Within SevenNet-0 (machine-learned potential), orthorhombic As3N5 in Imm2 (-2.4% biaxial strain parallel to (100)) is found to have a mean atomic volume of 11.5 Å³/atom.

Within PW91, C54 titanium disilicide (uniaxial strain ∥ [010]: +1.2%) (remark: doubtful: the average over energy may be far from the value at the Fermi level itself, and can even change the other way) is found to have a mean density of states in a window of roughly ±0.2 eV centred on EF of 0.375 states/eV per atom.

HfPd6Ge3Si3 in P-6m2 was studied in PBEsol, where its calculated density equals 9.264 g/cc, its avg. NN distance rNN equals 2.510 Å, its cell parameter a equals 5.408 Å, its unit-cell edge length c equals 7.920 Å and its avg. NN distance at the Hf site (2 neighbors) equals 2.719 Å.

Within PBE, tetragonal Si2GeC in P-4m2 is found to have a mean atomic volume of 15.3 Å³/atom.

tetragonal ordered Cd0.2Zn0.8Te in I-4m2 was studied in PBEsol, where its calculated density equals 5.769 g/cc, its avg. NN distance rNN equals 2.650 Å, its cell parameter a equals 4.344 Å, its unit-cell edge length c equals 30.87 Å and its avg. NN distance at the Te site (4 neighbors) equals 2.666 Å.

Within SevenNet-0 (machine-learned potential), cubic potassium cadmium fluoride in Pm-3m is found to have a wavenumber of the lowest-lying optical phonon at the Brillouin zone centre (negative if imaginary) of -33.62 cm^-1.

Within LDA, orthorhombic NbScSi2 in Pmc2_1 is found to have a computed band gap of 0.00 eV.

Within PBE+D3(BJ), rhombohedral Mo2Nb2O11 in R-3m is found to have a Hill shear modulus of 27.36 GPa, a VRH Young's modulus of 68.87 GPa, a c11 of 145.5 GPa, a c12 of 63.62 GPa and a c13 of 25.62 GPa.

Within r²SCAN, fluorite CdF2 in Fm-3m is found to have a hole effective mass mh* harmonically averaged over directions of 2.726 m₀ and a melting temperature of 1154 K. Experimentally, it has a melting point of 1322 K.

CuMnO2 in C2/m was studied in r²SCAN (remark: not the ground state), where its net magnetization equals 1.00 μ_B/atom.

Within rev-vdW-DF2, beta-dimolybdenum nitride is found to have a mean density of states in a window of roughly ±0.2 eV centred on EF of 0.671 states/eV per atom.

monoclinic Ti2NbHfO8 in C2/m was studied in PBEsol, where its maximum spin magnetic moment on a single atom equals 0.216 Bohr magnetons.

rhombohedral Ca2N (dicalcium nitride) in R-3m was studied in PBEsol, where its mean density of states in a window of roughly ±0.2 eV centred on EF equals 0.287 states/eV per atom, its average band velocity magnitude at EF equals 4.791 10⁵ m/s, its ħω_p (directional average) equals 2.772 eV, its ħω_p,ab equals 3.324 eV, its c-axis unscreened plasma energy equals 0.976 eV and its directionally averaged resistivity–mean free path product equals 31.09 10⁻¹⁶ Ω m². Experiment gives it a plasma energy of 2.78 eV (Drude-Lorentz fit to reflectivity).

Within PBEsol, GdY3Ni4Sb4 in P-43m is found to have a computed band gap of 0.28 eV.

hexagonal Cu5Nb in P6_322 was studied in PET-MAD-S 1.6 (machine-learned potential), where its enthalpy of formation equals 0.15 eV per atom.

Within PET-OMat-S+D3(BJ) (machine-learned potential), orthorhombic AlGaPSb in Pmm2 (-2% biaxial strain parallel to (010)) is found to have a mean atomic volume of 23.6 Å³/atom.